First-principles data

| compound | space group | case | functional | remark | result | observed |
|---|---|---|---|---|---|---|
| Pb3ZnSSe3 | Amm2 | at 2 GPa | r2SCAN | - | calculated min. direct gap 0.528 eV | - |
| Y2RePt3Si4 | P-4m2 | +3% biaxial strain in the (001) plane | r2SCAN | - | cell volume per atom 17.6 Å³ per atom | - |
| GdNiP2 | P4/nmm | - | PET-OMat-S (machine-learned potential) | - | cell volume per atom 16.8 Å³ per atom | - |
| triclinic C18H12F4 | P-1, #2 | +2% uniaxial strain along [010], other dimensions held | non-SCC DFTB+LJ (tight binding) | - | calculated min. direct gap 2.161 eV | - |
| triclinic Pt7Ni4 | P-1, #2 | -1% biaxial strain in the (010) plane | PBEsol | - | cell volume per atom 13.4 Å³ per atom | - |
| LaGeTaO6 | P42nm | - | OFR2 | - | harmonic mean of the directional hole effective masses 4.285 mₑ | - |
| orthorhombic Ta4Pd | Fmmm, #69 | - | PBEsol | - | electronic DOS in a window of about ±0.2 eV centered on the Fermi energy 1.054 states/eV per atom | - |
| tetragonal Hf4CoNi3Ge4 | I-42m, #121 | -1% biaxial strain in the (001) plane | PBEsol | - | electronic DOS in a window of about ±0.4 eV centered on the Fermi energy 0.602 states/eV per atom; strain energy 2.863 meV atom⁻¹; mean in-plane stress σ_∥ (positive = tensile) -2.931 GPa | - |
| Zr2TiWSi4 | Pm | - | MACE-MPA-0 (machine-learned potential) | - | wavenumber of the lowest-lying optical phonon at the Brillouin zone centre (negative if imaginary) 93.93 cm⁻¹ | - |
| rhombohedral Sr2La2ZnW2O12 | R-3, #148 | - | PBEsol | - | heat of formation -2.82 eV/atom | - |
| tetragonal Na2ScRuO6 | I4/mmm, #139 | - | vdW-DF | - | electronic DOS in a window of about ±0.4 eV centered on the Fermi energy 0.395 states/eV per atom | - |
| monoclinic C6H12N2O4Sn | C2/c, #15 | - | rVV10 | doubtful | harmonic mean of the directional hole effective masses 4.464 mₑ | - |
| ZrNbP2 | P-6m2 | at 5 GPa | HSE06 | - | calculated band gap E_g 0.00 eV | - |
| trigonal PbHg2S3 | P3m1, #156 | on the lattice of PbCd2S3 | GLLB-SC | doubtful | harmonic mean of the directional hole effective masses 0.791 mₑ | - |
| Heusler Co2FeSi | - | +3.6% shear strain between [001] and [110] | optPBE-vdW | - | ⟨v_F⟩ 2.077 10⁵ m/s; spin polarization P close to the Fermi level -69.04 %; largest local magnetic moment (spin contribution) 2.728 μB; strain energy 5.590 meV atom⁻¹; σ_shear 4.374 GPa | unstrained Co2FeSi (L2_1 full Heusler, Fm-3m): ordered moment 2.6 μB (for Fe, 300 K, XMCD at L2) |
| orthorhombic Ru5CoAl6 | Cmmm, #65 | - | r2SCAN | - | cell volume per atom 13.0 Å³ per atom | - |
| hexagonal Mo3InO9 | P6mm, #183 | - | r2SCAN | - | unit cell dimension a 7.281 Å; c-axis length 4.051 Å; ρ 4.881 g/cm³; mean nearest-neighbour (NN) spacing 1.886 Å; minimum distance from Mo to its nearest neighbors 1.711 Å; maximum first-shell Mo–neighbour separation r_max 1.925 Å | - |
| TaCu3 | Pmmn | - | BEEF-vdW | - | cell volume per atom 13.6 Å³ per atom | - |
| tetragonal CdHfF6 | P4/mmm, #123 | P4/mmm order with 67% unlike pairs | PET-OMAD-S (machine-learned potential) | - | energy relative to the ordered Fm-3m structure 56.34 meV atom⁻¹ | - |
| triclinic Os2Sb2TeS | P-1, #2 | - | r2SCAN | - | maximum first-shell Os–neighbour separation r_max 2.901 Å | - |
| rhombohedral KInO2 | R-3m, #166 | - | HSE06 | - | calculated band gap E_g 2.05 eV | - |
| tetragonal Ti2TaMo5 | P42/mmc, #131 | - | r2SCAN | - | heat of formation -0.10 eV/atom | - |
| rhombohedral CS14 | R-3m, #166 | at 1 GPa | HSE06+D3 | - | relative volume change -10.89 % | - |
| Ga3AlBSb5 | R3m | - | PET-OMat-S (machine-learned potential) | - | stiffness matrix element C44 27.26 GPa; Poisson's ratio from the Hill-averaged bulk and shear moduli 0.256; Vickers hardness (empirical model) 4.501 GPa; longitudinal wave speed c_L in a polycrystal 4.205 km s⁻¹; S-wave velocity of the polycrystalline material 2.410 km s⁻¹; θ_D^el 263.5 K | - |